CdSn3S4 in P4mm, at 2 GPa | rev-vdW-DF2 | unit cell dimension a 6.974 Å | c lattice constant 3.769 Å | density 5.407 g/cm^3 | average nearest-neighbor distance 2.656 Å | shortest bond length from Cd to its first coordination sphere 2.592 Å | distance from cadmium to the furthest atom in its first coordination sphere 2.592 Å
GeReSe4 in P3m1, at a pressure of 0.5 GPa | rev-vdW-DF2 | unit cell dimension a 3.556 Å | c lattice constant 11.74 Å | density 7.423 g/cm^3 | average nearest-neighbor distance 2.553 Å | Ge-site bond length averaged over the 6 nearest neighbours 2.561 Å
GeSiO4 in P21/c, +0.5% uniaxial strain along [010] | PBEsol | unit cell dimension a 5.111 Å | b 4.344 Å | c lattice constant 5.110 Å | density 5.277 g/cm^3 | average nearest-neighbor distance 1.787 Å | shortest bond length from Ge to its first coordination sphere 1.863 Å
magnesium cobaltite (MgCo2O4) in Pmmn, under biaxial strain of -2.4% in the (100) plane | r2SCAN | unit cell dimension a 5.621 Å | b 9.691 Å | c lattice constant 4.697 Å | density 5.352 g/cm^3 | average nearest-neighbor distance 1.896 Å | shortest bond length from Mg to its first coordination sphere 1.999 Å
MgZnGeO4 in I212121, +1.2% uniaxial strain along [010] | PBE | unit cell dimension a 6.758 Å | b 7.225 Å | c lattice constant 7.228 Å | density 4.259 g/cm^3 | average nearest-neighbor distance 1.841 Å | shortest bond length from Mg to its first coordination sphere 1.982 Å
ordered SnS1.75Se0.25 in R3m, under biaxial strain of +3.6% in the (0001) plane | PBEsol | unit cell dimension a 7.661 Å | c lattice constant 17.60 Å | density 4.333 g/cm^3 | average nearest-neighbor distance 2.595 Å | shortest bond length from Se to its first coordination sphere 2.733 Å | distance from selenium to the furthest atom in its first coordination sphere 2.733 Å
Sr2AlBiO6 in Fm-3m, at 6 GPa | r2SCAN | unit cell dimension a 7.860 Å | density 6.937 g/cm^3 | average nearest-neighbor distance 2.078 Å | shortest bond length from Al to its first coordination sphere 1.881 Å | distance from aluminum to the furthest atom in its first coordination sphere 1.881 Å | relative change in volume ΔV/V_0 -3.494 %
MgZn3O4 in Cm, -1.5% biaxial strain in the (100) plane | PBE | unit cell dimension a 22.05 Å | b 3.242 Å | c lattice constant 5.591 Å | density 4.884 g/cm^3 | average nearest-neighbor distance 1.981 Å | shortest bond length from O to its first coordination sphere 1.965 Å
CoFeO2 in P4/mmm, under biaxial strain of -0.75% in the (001) plane | PBEsol (remark: not the ground state) | unit cell dimension a 2.967 Å | c lattice constant 4.223 Å | density 6.556 g/cm^3 | average nearest-neighbor distance 2.098 Å | shortest bond length from Fe to its first coordination sphere 2.098 Å | distance from iron to the furthest atom in its first coordination sphere 2.111 Å
Ga4PAs3 in Amm2 | PBE | unit cell dimension a 4.022 Å | b 8.045 Å | c lattice constant 11.37 Å | density 4.826 g/cm^3 | average nearest-neighbor distance 2.440 Å
β-trisilicon tetranitride in P63/m, under biaxial strain of +0.5% in the (0001) plane | PBE | unit cell dimension a 7.701 Å | c lattice constant 2.920 Å | density 3.107 g/cm^3 | average nearest-neighbor distance 1.750 Å | shortest bond length from Si to its first coordination sphere 1.749 Å | distance from silicon to the furthest atom in its first coordination sphere 1.754 Å [expt.: unstrained Si3N4 (β, P63/m): a = 7.61, c = 2.91 Å, density 3.2 g/cm³ (whisker)]
scheelite-type INaO4, at a pressure of 3 GPa | PBE | unit cell dimension a 5.292 Å | c lattice constant 11.75 Å | density 4.317 g/cm^3 | average nearest-neighbor distance 1.912 Å | shortest bond length from I to its first coordination sphere 1.798 Å | distance from iodine to the furthest atom in its first coordination sphere 1.798 Å [expt.: INaO4 (I41/a) at ambient pressure: a = 5.337, c = 11.947 Å (diffraction); INaO4 (tetragonal, I41/a) at ambient pressure: density 4174 kg/m³ (298 K)]